According to r2SCAN, orthorhombic Zn2Be2STe3 (#25) has a V/N of 23.2 Å3/atom.
At the PBEsol level, cubic FeMg2H6 (#225) (under an applied pressure of 20 GPa) shows a V/N of 6.0 Å3/atom. Experiment gives FeMg2H6 (Fm-3m) at ambient pressure a volume of 7.38 Å³/atom (diffraction).
According to PBEsol, triclinic CdMg5S2Se4 (#1) has a V/N of 25.2 Å3/atom.
At the r2SCAN level, tetragonal Cr8Nb3Ta (#115) shows a V/N of 13.7 Å3/atom.